{"formula": "Ca4Fe3TaO12", "sg": "P-1", "xc": "r2SCAN+U", "theoretical density [g/cm3]": 5.18, "decomposition energy (negative if stable) [meV per atom]": 8}
{"formula": "La2GeI2", "sg": "R-3m", "xc": "r2SCAN+D4", "ΔEf [eV/atom]": -1.5}
{"formula": "MoF3", "sg": "R-3c", "xc": "r2SCAN meta-GGA", "calculated minimum vertical gap between the valence and conduction bands [eV]": 2.65}
{"formula": "CsBaInTe3", "sg": "Cmcm", "xc": "DFT (PBE)", "V/N [A^3/atom]": 48}
{"formula": "TbCd2", "sg": "P6/mmm", "xc": "r2SCAN meta-GGA", "theoretical density [g/cm3]": 8.74, "decomposition energy (negative if stable) [meV per atom]": -36, "density of states at the Fermi level [per eV per atom]": 0.63}
{"formula": "Sr2FeRhO6", "sg": "C2/m", "xc": "r2SCAN+U", "V/N [A^3/atom]": 12}
{"formula": "HfBr2F2", "sg": "P4/mmm", "xc": "r2SCAN+rVV10", "ΔEf [eV/atom]": -2.7}
{"formula": "Lu2CuTiO6", "sg": "P2_1/c", "xc": "PET-OMat, harmonic, on a structure that the potential relaxed and DFT didn't", "lowest zone-center optical phonon frequency (MLIP, imaginary shown as negative) [cm-1]": -89, "highest zone-centre mode wavenumber from an ML force field neglecting LO/TO splitting [cm-1]": 697, "lowest vibrational wavenumber among modes that double the unit cell (machine-learned force field, negative when imaginary) [cm-1]": -86, "largest imaginary phonon frequency from a machine-learning potential (given as negative, 0 if none) [cm-1]": -89, "highest phonon wavenumber calculated with a machine-learning force field [cm-1]": 713}
{"formula": "BaFe3GaS7", "sg": "P1", "xc": "r2SCAN meta-GGA", "calculated minimum vertical gap between the valence and conduction bands [eV]": 0.97}
{"formula": "Fe2Mo4O15", "sg": "P-6", "xc": "r2SCAN+U", "ΔEf [eV/atom]": -1.8}
{"formula": "KCrSe2", "sg": "Fd-3m", "xc": "DFT (PBE)", "calculated minimum vertical gap between the valence and conduction bands [eV]": 0.76}
{"formula": "BaPa2TiN5", "sg": "Immm", "xc": "HSE06 hybrid DFT", "ΔEf [eV/atom]": -1.6}
{"formula": "defect chalcopyrite ZnGa2S4", "sg": "I-4", "xc": "DD-r2SCANH with spin-orbit coupling", "calculated Eg [eV]": 4.1}
{"formula": "Ge3Mo4Se11", "sg": "P3", "xc": "HSE06 hybrid DFT", "calculated minimum vertical gap between the valence and conduction bands [eV]": 1.80}
{"formula": "Tl4HgTeSe2", "sg": "Ibam", "xc": "r2SCAN+rVV10", "net spin moment [μB/atom]": 0.0}
{"formula": "Rb2PtP2", "sg": "Cmcm", "xc": "r2SCAN meta-GGA", "net spin moment [μB/atom]": 0.0}
{"formula": "BaCd(SeO4)2", "sg": "P321", "xc": "r2SCAN meta-GGA", "net spin moment [μB/atom]": 0.0}
{"formula": "Mn2TiRuO6", "sg": "R-3", "xc": "r2SCAN+U", "remark": "the magnetic order is undecided", "largest atomic magnetic moment [μB]": 4.13, "magnetization [T]": 0.00, "magnitude of the spin polarization at the Fermi level [%]": 0.0, "energy change from FM to the most stable non-FM ordering [meV per magnetic atom]": -1}
{"formula": "BiF3", "sg": "P63/m", "measured": "BiF3 (cubic, Fm-3m): density = 8.3 g/cm³ (298 K); BiF3 (phase not stated): cohesive energy = 3.47 eV per atom (heats of formation)", "xc": "r2SCAN meta-GGA", "theoretical density [g/cm3]": 7.30, "E_coh per atom [eV/atom]": 3.82}
{"formula": "Cs2CaI2Br2", "sg": "I4/mmm", "xc": "HSEsol", "ΔEf [eV/atom]": -2.0}
{"formula": "YGaWO6", "sg": "P312", "xc": "r2SCAN meta-GGA", "net spin moment [μB/atom]": 0.0}
{"formula": "tetragonal diplatinum silicide", "case": "without spin polarization", "measured": "Pt2Si (I4/mmm): volume = 15.49 Å³/atom (diffraction)", "xc": "r2SCAN meta-GGA", "V/N [A^3/atom]": 15}
{"formula": "CsMnCu3As2", "sg": "P-3m1", "xc": "r2SCAN+rVV10", "ΔEf [eV/atom]": -0.3}
{"formula": "Ra2BaWO6", "sg": "C2/m", "xc": "r2SCAN meta-GGA", "V/N [A^3/atom]": 18}
{"formula": "LiAlS2", "sg": "R32", "xc": "r2SCAN meta-GGA", "high-frequency dielectric constant ε∞ (r2SCAN)": 3.33}
{"formula": "Sr2AsCl", "sg": "Pnma", "xc": "r2SCAN meta-GGA", "ΔEf [eV/atom]": -2.0}
{"formula": "Cu2Zn2Ga3P5", "sg": "I-4m2", "xc": "r2SCAN meta-GGA", "theoretical density [g/cm3]": 4.85, "decomposition energy (negative if stable) [meV per atom]": 133, "E_coh per atom [eV/atom]": 3.25}
{"formula": "TlCaF3", "sg": "Pm-3m", "xc": "HSE06 hybrid DFT", "calculated minimum vertical gap between the valence and conduction bands [eV]": 5.79, "theoretical density [g/cm3]": 5.55, "decomposition energy (negative if stable) [meV per atom]": 27}
{"formula": "Mn2SeS", "sg": "P4mm", "xc": "r2SCAN meta-GGA", "V/N [A^3/atom]": 23}
{"formula": "Cu2MgO3", "sg": "Pmmn", "measured": "volume = 9.94 Å³/atom (diffraction)", "xc": "r2SCAN meta-GGA", "V/N [A^3/atom]": 10}
{"formula": "KTaTe3", "sg": "P6_3/mmc", "xc": "HSE06 hybrid DFT", "calculated Eg [eV]": 0.0}
{"formula": "Y3Ni3Sb2Te", "sg": "Imm2", "xc": "DFT (PBE)", "ΔEf [eV/atom]": -0.9}